Calculated properties

## orthorhombic Li2FeRh2C2 in Pbam, No. 55
PBE results
net magnetization: 0.0 μ_B/atom

## orthorhombic CaF2 (calcium fluoride) in Pnma, No. 62, under uniaxial strain of -2% in the [010] direction
PBEsol+D3(BJ) results
harmonic mean of the directional hole effective masses: 2.198 m_0

## orthorhombic PdIn3 in Immm, No. 71
PBEsol results
V/N: 22 Å³ per atom

## monoclinic PtNi3GeSi3 in Pm, No. 6, under uniaxial strain of -1% in the [100] direction
MACE-MPA-0 (machine-learned potential) results
V/N: 13 Å³ per atom

## tetragonal Gd2AuSn4 in P-4m2, No. 115, under uniaxial strain of +1.2% in the [100] direction
SevenNet-l3i5 (machine-learned potential) results
strain-induced change in total energy: 0.341 meV per atom
uniaxial stress σ (positive in tension): 0.346 GPa

## monoclinic GeO2 (germania) in C2/c, No. 15
PBE results
calculated E_g: 3.0 eV
experiment: GeO2 (amorphous): optical gap 5.63 eV

## orthorhombic SnZrNb2O8 in Pmm2, No. 25
PBEsol results
V/N: 11 Å³ per atom

## monoclinic ZnV2O6 (zinc metavanadate) in C2, No. 5
PBE results
m_e*: 3.59 m_0

## orthorhombic PtSn4 in Ccce, No. 68
PBEsol results
DOS within ~0.2 eV of E_F: 0.343 states/eV per atom

## monoclinic Ge8S3Se2Te3 in C2/m, No. 12
PBE results
V/N: 24 Å³ per atom

## Li2BiSbO6 in R3, -1.6% biaxial strain in the (0001) plane
PBEsol results
a-axis length: 5.266 angstrom
lattice parameter c: 14.49 angstrom
D_calc: 6.305 g/cc
mean nearest-neighbour distance: 2.021 angstrom
distance from oxygen to the closest atom in its first coordination shell: 1.978 angstrom
longest center-to-vertex distance in the O coordination polyhedron: 2.332 angstrom

## trigonal ordered Si0.5Ge0.5 in P3m1, No. 156
GW (G0W0@PBEsol) results
calculated E_g: 0.9 eV
experiment: Si0.5Ge0.5 (alloy, amorphous): optical gap 1.45 eV (film, hydrogenated a-Si,Ge:H, about 50 at.% Ge, glow discharge, Tauc plot)

## cubic CeOTe in F-43m, No. 216
HSE06 results
calculated E_g: 1.5 eV

## LiNiP2O7 in C2, +1.6% biaxial strain in the (100) plane, other dimensions held
r²SCAN results
mean nearest-neighbour distance: 1.608 angstrom
distance from nickel to the closest atom in its first coordination shell: 1.909 angstrom
longest center-to-vertex distance in the Ni coordination polyhedron: 2.139 angstrom

## orthorhombic Au3Ag3Sb2 in Pmm2, No. 25
PBE results
remark: doubtful: it includes the strain energy of another functional's geometry
E_form: 0.1 eV per atom

## rhombohedral AsSb3STe5 in R3m, No. 160
MACE-MPA-0+D3(BJ) (machine-learned potential) results
E_form: -0.1 eV per atom

## B2 cobalt aluminide
PBE results
remark: without LO-TO splitting
top zone-centre optical mode: 338 cm^-1

## tetragonal La2RuAlO6 in P4/mmm, No. 123
SevenNet-l3i5 (machine-learned potential) results
remark: without LO-TO splitting
top zone-centre optical mode: 731 cm^-1

## ordered MoSe0.5S1.5, isolated sheet, under an in-plane biaxial strain of +1.6%
PBE results
frequency of the lowest Γ-point optical mode (negative values denote imaginary frequencies): 131.0 cm^-1

## Ti5Al2C3 MAX phase
r²SCAN results
V/N: 13 Å³ per atom

## hexagonal NaHgP in P63mc, No. 186
PBE results
bulk modulus: 36 GPa

## SiO2 in P6222
r2SCAN+rVV10 results
remark: doubtful: it includes the strain energy of another functional's geometry
relative energy vs. the C2221 polymorph: -7.52 meV per atom

## triclinic CuMnO2 in P-1, No. 2, biaxial ε_∥ = +4.5%, (001) plane
MACE-MPA-0 (machine-learned potential) results
V/N: 13 Å³ per atom
experiment: unstrained CuMnO2 (C2/m): volume 11.38 Å³/atom (diffraction)

## rhombohedral GeBiSbSe4 in R3m, No. 160, biaxial ε_∥ = +0.75%, (0001) plane
LDA results
a-axis length: 3.864 angstrom
lattice parameter c: 38.50 angstrom
D_calc: 7.196 g/cc
mean nearest-neighbour distance: 2.756 angstrom
distance from selenium to the closest atom in its first coordination shell: 2.655 angstrom
longest center-to-vertex distance in the Se coordination polyhedron: 2.999 angstrom

## perovskite gadolinium scandate, biaxial ε_∥ = -0.5%, (001) plane
PBE results
highest spin moment of any atom: 6.775 Bohr magnetons
strain-induced change in total energy: 0.678 meV per atom
half-trace of the in-plane stress tensor (compression negative): -1.395 GPa

## rock-salt germanium monoselenide
PBEsol results
polycrystalline longitudinal elastic wave velocity v_l: 4.706 km s⁻¹
transverse wave speed c_T in a polycrystalline solid: 2.819 km s⁻¹
elastic Debye temperature θ_D: 329.7 K

## Mg3CdZn4O8 in Pm
PBEsol results
harmonic mean of the directional hole effective masses: 0.671 m_0

## monoclinic Th2N2BrCl in P21/m, No. 11, biaxial ε_∥ = +3%, (001) plane
PBEsol results
strain-induced change in total energy: 14.97 meV per atom
half-trace of the in-plane stress tensor (compression negative): 3.798 GPa

## TaNbS4 in P-3m1
optB88-vdW results
DOS within ~0.4 eV of E_F: 0.476 states/eV per atom

## Hg2ZnTe3 in Imm2
mBJ results
calculated direct gap E_g,dir: 0.528 eV

## trigonal ordered HgS0.5Se0.5 in P3m1, No. 156
LDA results
remark: doubtful
Hill shear modulus: 14.57 GPa
Hill Young's modulus E_H: 40.50 GPa
elastic stiffness coefficient c11: 81.16 GPa
elastic stiffness coefficient c12: 55.89 GPa
elastic stiffness coefficient c13: 45.73 GPa
elastic stiffness coefficient c33: 95.10 GPa

## CdPbO2 in P4mm
HSE06 results
remark: doubtful: the step to a band edge, which was taken from another method's bands, may not hold here
calculated E_g: 1.2 eV